formula; symmetry; system; theory; remark; result; observed
AlNbRhRu; P4mm; -; PET-OMat-S (machine-learned potential); -; "single-crystal elastic constant C44 89.92 GPa; Voigt-Reuss-Hill Poisson ratio ν_VRH 0.343; isotropic aggregate VP 5.781 km s⁻¹; polycrystalline shear wave velocity 2.830 km s⁻¹; θD^el 384.7 K"; -
3R-CuO2Rh; -; -; PET-OMat-S (machine-learned potential); -; "single-crystal elastic constant C44 12.04 GPa; Voigt-Reuss-Hill Poisson ratio ν_VRH 0.404; isotropic aggregate VP 5.389 km s⁻¹; polycrystalline shear wave velocity 2.164 km s⁻¹; θD^el 318.9 K"; -
fcc platinum; -; -; GGA-PBEsol; -; "single-crystal elastic constant C44 78.46 GPa; polarization-averaged intraband plasma energy 8.940 eV; ρ0λ averaged over transport directions 3.421 10⁻¹⁶ Ω m²; Voigt-Reuss-Hill Poisson ratio ν_VRH 0.393; isotropic aggregate VP 4.185 km s⁻¹; polycrystalline shear wave velocity 1.760 km s⁻¹"; C44 = 77 GPa (fcc), plasma energy = 5.15 eV (Drude fit by eye to infrared optical constants), Poisson's ratio = 0.38 (fcc, commercial purity), longitudinal speed of sound = 3.96 km/s (298 K), transverse speed of sound = 1730 m/s (293 K)
S4SrW; I4_1/a; -; PET-OMAD-S (machine-learned potential); -; "single-crystal elastic constant C44 15.13 GPa; Voigt-Reuss-Hill Poisson ratio ν_VRH 0.344; isotropic aggregate VP 3.524 km s⁻¹; polycrystalline shear wave velocity 1.719 km s⁻¹; θD^el 196.5 K"; -
zinc-blende GaP; F-43m; at 2 GPa; GGA-PBEsol; -; "single-crystal elastic constant C44 69.82 GPa; Voigt-Reuss-Hill Poisson ratio ν_VRH 0.258; isotropic aggregate VP 6.259 km s⁻¹; polycrystalline shear wave velocity 3.576 km s⁻¹; θD^el 438.5 K"; "GaP (F-43m) at ambient pressure: Poisson's ratio = 0.305 (298 K), longitudinal speed of sound = 6.32 km/s (298 K), transverse speed of sound = 3.75 km/s; GaP (cubic, F-43m) at ambient pressure: C44 = 70.5 GPa (single crystal); GaP (zincblende, F-43m) at ambient pressure: Debye temperature = 456 K"
CTaV; P3m1; -; PET-OMat-S (machine-learned potential); -; "single-crystal elastic constant C44 72.58 GPa; Voigt-Reuss-Hill Poisson ratio ν_VRH 0.312; isotropic aggregate VP 5.662 km s⁻¹; polycrystalline shear wave velocity 2.959 km s⁻¹; θD^el 425.0 K"; -
Al6WZr; P4/mmm; -; SevenNet-l3i5 (machine-learned potential); -; "single-crystal elastic constant C44 62.15 GPa; Voigt-Reuss-Hill Poisson ratio ν_VRH 0.347; isotropic aggregate VP 5.767 km s⁻¹; polycrystalline shear wave velocity 2.789 km s⁻¹; θD^el 369.1 K"; -
CHf2N2Nb; I4mm; -; PET-OMAD-S (machine-learned potential); -; "single-crystal elastic constant C44 121.0 GPa; Voigt-Reuss-Hill Poisson ratio ν_VRH 0.249; isotropic aggregate VP 6.279 km s⁻¹; polycrystalline shear wave velocity 3.632 km s⁻¹; θD^el 534.0 K"; -
AuCuInSn; P3m1; -; PET-MAD-S 1.6 (machine-learned potential); -; "single-crystal elastic constant C44 33.06 GPa; Voigt-Reuss-Hill Poisson ratio ν_VRH 0.394"; -
Ga3P2Sb; I-4m2; -; PET-OMAD-S (machine-learned potential); -; "single-crystal elastic constant C44 46.22 GPa; Voigt-Reuss-Hill Poisson ratio ν_VRH 0.269; hardness (Vickers, empirical estimate) 5.402 GPa; isotropic aggregate VP 4.856 km s⁻¹; polycrystalline shear wave velocity 2.729 km s⁻¹; θD^el 319.6 K"; -
alpha-Ti; P63/mmc; -; PET-OMAD-S (machine-learned potential); -; "single-crystal elastic constant C44 41.94 GPa; Voigt-Reuss-Hill Poisson ratio ν_VRH 0.309; isotropic aggregate VP 6.020 km s⁻¹; polycrystalline shear wave velocity 3.167 km s⁻¹; θD^el 412.4 K"; C44 = 46.7 GPa (hcp), Poisson's ratio = 0.34 (hcp), longitudinal speed of sound = 6021 m/s (hcp, polycrystal), transverse speed of sound = 3.182 km/s (293 K), Debye temperature = 420 K (low-temperature value)
TiPtCoAl; P4mm; -; GGA-PBEsol; -; "single-crystal elastic constant C44 64.23 GPa; polarization-averaged intraband plasma energy 4.098 eV; in-plane Drude plasma frequency 4.696 eV; c-axis Drude plasma frequency 2.502 eV; ρ0λ averaged over transport directions 10.15 10⁻¹⁶ Ω m²; resistivity–mean free path product in the basal plane 7.552 10⁻¹⁶ Ω m²"; -
ordered Sn0.25Si0.75; P3m1; -1% isotropic strain within the (0001) plane; GGA-PBEsol; -; "single-crystal elastic constant C44 34.94 GPa; elastic strain energy 2.607 meV/atom; average in-plane stress (tensile positive) -1.757 GPa; Voigt-Reuss-Hill Poisson ratio ν_VRH 0.285; isotropic aggregate VP 5.971 km s⁻¹; polycrystalline shear wave velocity 3.273 km s⁻¹"; -
Ni2Ti3; P-3m1; -; SevenNet-l3i5 (machine-learned potential); -; "single-crystal elastic constant C44 23.57 GPa; Voigt-Reuss-Hill Poisson ratio ν_VRH 0.394; isotropic aggregate VP 4.971 km s⁻¹; polycrystalline shear wave velocity 2.077 km s⁻¹; θD^el 279.8 K"; -
Heusler LuNi2Sn; -; -; GGA-PBEsol; -; "single-crystal elastic constant C44 53.17 GPa; Voigt-Reuss-Hill Poisson ratio ν_VRH 0.343; isotropic aggregate VP 4.262 km s⁻¹; polycrystalline shear wave velocity 2.084 km s⁻¹; θD^el 278.2 K"; -
rock-salt NbC; Fm-3m; -; GGA-PBE; -; "single-crystal elastic constant C44 167.6 GPa; Voigt-Reuss-Hill Poisson ratio ν_VRH 0.224; isotropic aggregate VP 8.620 km s⁻¹; polycrystalline shear wave velocity 5.139 km s⁻¹; θD^el 756.4 K"; C44 = 150 GPa (rock salt, single crystal), Poisson's ratio = 0.22 (298 K), Debye temperature = 740 K (NaCl type, from elastic constants)
AgAl2Cu; P3m1; -; EAM (force field); doubtful: it relaxed to a cell whose proportions differ from the given one's by over 8%; "single-crystal elastic constant C44 25.52 GPa; Voigt-Reuss-Hill Poisson ratio ν_VRH 0.361; isotropic aggregate VP 4.890 km s⁻¹; polycrystalline shear wave velocity 2.278 km s⁻¹; θD^el 304.7 K"; -
AlCuIrTi; F-43m; -; GGA-PBEsol; -; "single-crystal elastic constant C44 108.8 GPa; Voigt-Reuss-Hill Poisson ratio ν_VRH 0.363"; -
face-centered cubic aluminum; -; under 6 GPa pressure; GGA-PBEsol; -; "single-crystal elastic constant C44 53.32 GPa; Voigt-Reuss-Hill Poisson ratio ν_VRH 0.312; isotropic aggregate VP 7.630 km s⁻¹; polycrystalline shear wave velocity 3.988 km s⁻¹; θD^el 536.3 K"; "Al (Fm-3m): C44 = 28.3 GPa (at room temperature, on a single crystal); Al (Fm-3m) at ambient pressure: Poisson's ratio = 0.35 (polycrystal, 295 K), longitudinal speed of sound = 6.32 km/s (at 5 MHz), transverse speed of sound = 3040 m/s (298 K, rolled); Al (fcc, Fm-3m) at ambient pressure: Debye temperature = 398 K"
niobium arsenide; I4_1md; -; GGA-PBEsol; -; "single-crystal elastic constant C44 92.56 GPa; Voigt-Reuss-Hill Poisson ratio ν_VRH 0.272; isotropic aggregate VP 6.125 km s⁻¹; polycrystalline shear wave velocity 3.427 km s⁻¹; θD^el 440.3 K"; Debye temperature = 450 K (Weyl semimetal phase, single crystal, calorimetric, thermal relaxation calorimetry)
HfPdSi; F-43m; -; GGA-PBEsol; -; "single-crystal elastic constant C44 83.57 GPa; Voigt-Reuss-Hill Poisson ratio ν_VRH 0.322; isotropic aggregate VP 5.061 km s⁻¹; polycrystalline shear wave velocity 2.596 km s⁻¹; θD^el 330.4 K"; -
ordered Ta0.5Nb0.5N; P-6m2; -; r²SCAN; -; "single-crystal elastic constant C44 238.7 GPa; Voigt-Reuss-Hill Poisson ratio ν_VRH 0.214; isotropic aggregate VP 7.623 km s⁻¹; polycrystalline shear wave velocity 4.599 km s⁻¹; θD^el 684.5 K"; -
L10 PtZn; -; under 7.5 GPa pressure; PET-OMAD-S (machine-learned potential); -; "single-crystal elastic constant C44 97.98 GPa; Voigt-Reuss-Hill Poisson ratio ν_VRH 0.344; isotropic aggregate VP 4.533 km s⁻¹; polycrystalline shear wave velocity 2.213 km s⁻¹; θD^el 311.3 K"; -
CPZr2; P-3m1; -; PET-OMat-S (machine-learned potential); -; "single-crystal elastic constant C44 94.35 GPa; Voigt-Reuss-Hill Poisson ratio ν_VRH 0.279; isotropic aggregate VP 6.749 km s⁻¹; polycrystalline shear wave velocity 3.736 km s⁻¹; θD^el 495.3 K"; -